Simulation summary

r²SCAN+D3(BJ)-ATM predicts that Cl6LiNa2Tl in No. 146 has a computed largest gap near E_F of 3.943 eV and a computed HOMO-LUMO gap of 3.034 eV. r2SCAN predicts that a Ru atom occupying a Cu lattice site in Cu2O3Sr in No. 65 (1 out of 12) (remark: doubtful: two programs disagree under PBEsol) has a substitution energy E_sub of 0.0 eV. HSE06 gives the Ag3CaGa3 (010) surface in No. 11 (slab thickness = 10.9 Å) a computed energy band gap of 0.0 eV. r2SCAN gives a Ga atom occupying an Au lattice site (next to 2 Si) in Au3Ba2Si in No. 25 (1 out of 12) a cell parameter a of 4.634 angstrom, a b lattice parameter of 4.506 angstrom, a cell parameter along the c axis of 8.024 angstrom, a mean dopant–neighbour distance over the 2 closest atoms of 2.446 angstrom and a volume change per atom of 0.095 %. r2SCAN predicts that a Cu atom occupying a Pd lattice site in Cr3NPd in No. 166 (1 out of 7) has a DOS near E_F (about ±0.4 eV) of 0.957 states/eV per atom, a DOS spin polarization near E_F of 37.87 %, a net spin magnetization integrated over the cell of 40.25 μ_B and a maximum atom-resolved spin moment of 1.926 μ_B. r2SCAN gives the CaGe2NiSi (100) surface in No. 107 (slab thickness = 8.4 Å) a work function of 4.2 eV. HSE06 gives Ni6In2BiSb in P-6m2 a DOS near E_F (about ±0.4 eV) of 0.383 states/eV per atom. PBEsol gives a neutral Pd vacancy (site 2 of 5) in Pd12SbSc3 in No. 123 (32 atoms per supercell, pure elements as reference) a formation enthalpy of 1.0 eV. r²SCAN+rVV10 gives AgAuCl6Fr2 in No. 139 (remark: doubtful: it includes the strain energy of another functional's geometry) a heat of formation of -1.3 eV/atom. PBEsol predicts that a Mo atom occupying a W lattice site in NaO8Rb3W2 in No. 164 (1 out of 6) (remark: doubtful: two programs disagree under PBEsol) has a substitution energy E_sub of 0.5 eV. SevenNet-l3i5 (machine-learned potential) gives HfNi8Ti in No. 83 a heat of formation of -0.4 eV/atom. HSE06 gives the (001) surface of Ag2Se in Pnma (13.8 Å film) a computed minimum vertical band gap of 0.368 eV. Measurements on bulk Ag2Se (P212121) find a band gap of 0.2 eV (polycrystal). PET-MAD-S 1.6 (machine-learned potential) predicts that TiNbSb in I4mm has a VRH shear modulus G of 73.36 GPa, a Young's modulus E in the Hill approximation of 186.8 GPa, an elastic stiffness constant C11 of 232.0 GPa, an elastic stiffness constant C12 of 115.7 GPa, an elastic stiffness constant C13 of 64.92 GPa and an elastic stiffness constant C33 of 279.9 GPa. LDA gives the FeNi5 (110) surface in No. 123 (slab thickness = 6.9 Å) a net spin moment of 1.0 Bohr magnetons per atom. vdW-DF3-opt1 gives a Cd atom occupying a Ga lattice site in GaHf4Zn in No. 124 (1 out of 4) (remark: doubtful: it includes the strain energy of another functional's geometry) a substitution energy E_sub of 1.8 eV. PBEsol gives the neutral H interstitial in CoRhZr4 in No. 97 (24 atoms per supercell, pure elements as reference) a formation enthalpy of -0.8 eV. r²SCAN+D3(BJ)-ATM gives Ge substituting for Al in CaAu8Al4 in C2/m (1 in 8) a DOS near E_F (about ±0.4 eV) of 0.296 states/eV per atom. HSE06 predicts that the BiNa2Rb (100) surface in No. 59 (slab thickness = 10.9 Å) has an E_vac − E_CBM of 2.9 eV. HSE06 predicts that neutral antisite Te on the Se sublattice in SeTe3Zn4 in No. 215 (32 atoms per supercell, pure elements as reference) (remark: doubtful: it includes the strain energy of another functional's geometry) has a formation enthalpy of 0.5 eV. PBEsol predicts that Hg substituting for Au in PdAu in R-3m (1 in 16) (remark: doubtful) has a substitution energy E_sub of -0.3 eV. r2SCAN predicts that Nb2MoCu in P4/mmm has a cell parameter a of 3.259 angstrom and a cell parameter along the c axis of 5.979 angstrom. r2SCAN predicts that N4TaW3 in No. 5 has a volume of 10 A^3/atom. PBEsol predicts that the (110) surface of Ru2GeSn in P4/mmm (6.5 Å film) has a DOS near E_F (about ±0.2 eV) of 0.811 states/eV per atom. HSE06 gives Sr3Zn3Si2Ge in R32 a DOS near E_F (about ±0.4 eV) of 0.243 states/eV per atom, a VRH shear modulus G of 38.00 GPa, a Young's modulus E in the Hill approximation of 91.10 GPa, an ω_max(Γ) of the simulation cell of 307.9 cm-1, an alloy formation enthalpy from the P-6m2 parent compounds SrZnSi and SrZnGe of -0.105 meV per atom and a Poisson's ratio (Voigt–Reuss–Hill average) of 0.199. PBEsol predicts that S substituting for Se (site 2 of 3) in Y6BiSe5 in C2/m (1 in 15) has a DOS near E_F (about ±0.4 eV) of 0.462 states/eV per atom. LDA gives the (100) surface of URu2Si2 in I4/mmm (6.2 Å film) (remark: not the ground state) a net spin moment of 0.4 Bohr magnetons per atom. HSEsol gives the (001) surface of TiGa2 in I41/amd (6.0 Å film) a work function of 4.2 eV. r²SCAN+rVV10 gives a Hf atom occupying an Al lattice site in monoclinic AlNbO4 in No. 12 (25% Hf-doped) a computed largest gap near E_F of 3.464 eV and a computed HOMO-LUMO gap of 0.064 eV. SCAN+rVV10 gives a neutral Mn vacancy in Al2CMn2Y in No. 123 (24 atoms/cell) a DOS near E_F (about ±0.4 eV) of 0.452 states/eV per atom, a DOS spin polarization near E_F of -15.15 %, a net spin magnetization integrated over the cell of 10.43 μ_B and a maximum atom-resolved spin moment of 2.352 μ_B. r2SCAN gives a neutral Ni vacancy (site 1 of 4) in HfMg3Ni8 in No. 8 (36 atoms/cell) a DOS near E_F (about ±0.4 eV) of 0.836 states/eV per atom. PBEsol gives a neutral F vacancy in elpasolite F6NaRb2V (30 atoms per supercell, pure elements as reference) a formation enthalpy of 5.6 eV. vdW-DF-C09 gives a Sn atom occupying an Al lattice site (site 4 of 4) in Al9Cu2Ir in No. 123 (1 out of 36) a DOS near E_F (about ±0.4 eV) of 0.339 states/eV per atom.